compound & space group & functional & result & expt. \\
\hline
MnZn5In11AlSn6Sb24 & P1 & r2SCAN+rVV10 & density 5.61 g/cm³; energy above competing phases 15 meV/atom; cohesive energy 2.90 eV/atom; states at Fermi level 0.00 per eV per atom & - \\
orthorhombic Mg3ZnO4 & Pmn21 & HSE06 with spin-orbit coupling where it matters, over all directions & mean electron mass 0.36 electron masses & - \\
monoclinic RbHfAsS & P21/c & r2SCAN & volume 25.7 Å³ per atom & - \\
TaWB2 & P21/m & r2SCAN & bulk modulus 329 GPa & Ta0.5W0.5B (alloy, Cmcm): bulk modulus 337 GPa (radial X-ray diffraction in a diamond-anvil cell) \\